First-principles data

1. Nb2CAs MAX phase (P63/mmc), +2.4% biaxial strain in the (0001) plane: r²SCAN mean atomic volume 14.8 A^3/atom
2. tetragonal RbNaHI (P4mm), uniaxial strain ε = +1% along [001]: PBE+D3 mean atomic volume 34.0 A^3/atom
3. trigonal In3Ga5P8 (P3m1): PBE mean atomic volume 22.9 A^3/atom
4. orthorhombic Ni2InSb (Pmma), uniaxial strain ε = -2% along [001]: PET-OMat-S (machine-learned potential) mean atomic volume 17.4 A^3/atom
5. hexagonal molybdenum monophosphide, (0001) in-plane biaxial strain of +3.6%, no out-of-plane cell relaxation: PBEsol calculated band gap 0.00 eV; vs observed: unstrained MoP (P-6m2): band gap 0 eV (a metal, no gap)
6. Al3AsSb2 (P-4m2), +2.25% uniaxial strain along [001]: PET-OMat-S (machine-learned potential) strain energy 2.529 meV per atom, σ (uniaxial, tension positive) 1.323 GPa
7. tetragonal GaAl2N3 (I-4m2): GW (G0W0 from PBE) calculated band gap 4.53 eV; vs observed: GaAl2N3 (alloy, P63mc): band gap 4.87 eV (film, optical transmittance and reflectance)
8. β-zinc pyrovanadate (C2/m): LDA hole conductivity effective mass (directional harmonic mean) 2.424 mₑ
9. tetragonal Hf3ZrO8 (P-4m2), (001) in-plane biaxial strain of +2.4%, no out-of-plane cell relaxation: PET-OMAD-S (machine-learned potential) strain energy 22.11 meV per atom, direction-averaged in-plane stress σ_ip (positive for tension) 13.02 GPa
10. monoclinic PtNi3GeSi3 (Pm): PBE mean atomic volume 13.4 A^3/atom
11. monoclinic YScGa2O6 (P2_1/c): PBEsol calculated lowest direct band-gap energy E_dir 2.297 eV
12. Ga2Te5 (I4/m): optB88-vdW (remark: doubtful: it includes the strain energy of another functional's geometry) formation energy from the elements -0.21 eV atom⁻¹